First-principles data

crystal	symmetry	measured	theory	average volume per atom [Å³ per atom]
PbTiCl3I3	P3	-	PBE+D3(BJ)	34
zinc-blende GaN	F-43m	GaN (P63mc): volume = 11.52 Å³/atom (diffraction)	PBEsol+D3(BJ)	12
SnZrS4	P2/m, #10	-	PBE+D3(BJ)	22
Mo2SSe3	Pmn21	-	PBE+D3(BJ)	19
NiIr	P4/mmm	-	r2SCAN	12
CuScSi	P-62m, #189	-	PET-OMAD-S (machine-learned potential)	15
Ga2TeSe	P-3m1	-	PBE+D3(BJ)	27
InSb3Te6	Cm	-	PBE+D3(BJ)	31
Pt4InSb	C2/m	-	PET-OMAD-S (machine-learned potential)	19
In2SeS	Cm, #8	-	PBE+D3(BJ)	28
CdZn2Sb2P4	P-42m, #111	-	optB88-vdW	26
Ag4Na4Se2TeS	I4mm, #107	-	PET-OMAD-S (machine-learned potential)	22
AgO	P4_2/mmc, #131	AgO (C2/c): volume = 13.31 Å³/atom (diffraction)	PBEsol	14
NiPd2IrGe2	P-4m2, #115	-	PET-OMat-S (machine-learned potential)	15
GaInPAs	Cm, #8	-	PET-OMat-S (machine-learned potential)	25
Sn2SiGeO8	Immm	-	rigid-ion Morse (force field)	10